Simulation summary

Calculations on SnGe (Pmma) with DFT-r2SCAN yield a cell parameter a of 4.312 Å, a length of lattice vector b of 4.337 Å, a lattice parameter c of 6.171 Å, a density ρ of 5.506 g/cm3 and an average nearest-neighbor distance of 2.599 Å.

Calculations on Mn6S4SeTe (Cm) (uniaxial strain ε = +0.5% along [001]) with DFT-HSE06 (remark: not the ground state) yield a cell parameter a of 21.48 Å, a length of lattice vector b of 4.125 Å, a lattice parameter c of 7.189 Å, a density ρ of 3.677 g/cm3, an average nearest-neighbor distance of 2.491 Å and a distance from selenium to the closest atom in its first coordination shell of 2.576 Å.

When C14H14Cl2N2O4Pt (C2/c) is measured, a = 13.056, b = 8.203, c = 15.312 Å (single crystal, 150 K, single-crystal X-ray diffraction, on the paper's own axes). With HSE06+D3, we obtain for C14H14Cl2N2O4Pt (C2/c) (4.5 GPa) a cell parameter a of 12.92 Å, a length of lattice vector b of 7.916 Å, a lattice parameter c of 13.12 Å, a density ρ of 2.689 g/cm3, an average nearest-neighbor distance of 1.227 Å and a distance from nitrogen to the closest atom in its first coordination shell of 1.336 Å.

Experiment gives NiSeTe (kitkaite, P-3m1) at ambient pressure a density of 7.22 g/cm³ (calculated from X-ray cell). With DFT-r2SCAN, we obtain for NiSeTe (P213) (7.5 GPa) a cell parameter a of 6.013 Å, a density ρ of 8.106 g/cm3, an average nearest-neighbor distance of 2.470 Å, a distance from nickel to the closest atom in its first coordination shell of 2.437 Å, a d_max from Ni to its first coordination shell of 2.535 Å and a ΔV/V of -7.213 %.